Simulation summary

## tetragonal Al4PAs2Sb (I-42m), +2% uniaxial strain along [100]
PBEsol results
min. optical phonon freq. at Γ (imag. as negative): 84.84 cm⁻¹
orientation-averaged phonon thermal conductivity at 300 K: 30.06 W/(m·K)
phonon thermal conductivity perpendicular to the c-axis at 300 K: 31.15 W/(m·K)
κL,c(300 K): 27.86 W/(m·K)
average κL at 300 K (isotopically pure): 30.45 W/(m·K)

## CaTiTeO6 (P312)
HSE06+BSE results
lowest direct exciton binding energy: 1.177 eV
lowest bright exciton energy: 3.399 eV
refractive index n at 589 nm with electron-hole interaction: 2.084

## Be2ZnCdS4 (Pc)
HSE06 results
calculated smallest direct gap: 4.083 eV

## cubic RuRh3 (Pm-3m)
HSE06 results
remark: doubtful: it includes the strain energy of another functional's geometry
ΔHf: 0.04 eV per atom

## hexagonal ZrAuIn (P6_3/mmc)
HSE12s results
calculated band gap Eg: 0.00 eV

## kesterite Cu2ZnSnSe4 (I-4), -2% biaxial strain in the (001) plane
PBEsol results
average volume per atom: 22.3 Å^3/atom
measured: unstrained Cu2ZnSnSe4 (I-42m): volume 22.93 Å³/atom (diffraction)

## NiAs-type barium oxide (P6_3/mmc), +1% biaxial strain in the (10-10) plane
rigid-ion Morse (force field) results
average volume per atom: 21.1 Å^3/atom

## trigonal HfTiSe2Te2 (P3m1), +1% biaxial strain in the (0001) plane
optB88-vdW results
average volume per atom: 27.6 Å^3/atom

## rhombohedral KCoS2 (R3m)
r2SCAN results
calculated band gap Eg: 1.31 eV

## monoclinic CaMg3Se4 (Cm), -1.2% uniaxial strain along [010]
r2SCAN+D3(BJ) results
average volume per atom: 27.8 Å^3/atom

## cubic RuPd3 (Pm-3m)
LDA results
remark: without LO-TO splitting
ω_max(Γ): 233 cm⁻¹

## tetragonal BaO2 (I4/mmm), -1.5% uniaxial strain along [110]
PBEsol results
min. optical phonon freq. at Γ (imag. as negative): 153.7 cm⁻¹

## Sb2OSe2 (C2/m)
rVV10 results
average volume per atom: 25.0 Å^3/atom

## monoclinic SrMg3SnN4 (Cm), +1.5% biaxial strain in the (001) plane
SevenNet-0 (machine-learned potential) results
average volume per atom: 14.8 Å^3/atom

## cubic AgSeF6 (Fm-3m)
PBEsol results
ΔHf: -1.49 eV per atom

## triclinic MgSb4O8 (P-1)
PBEsol results
bulk modulus K: 78 GPa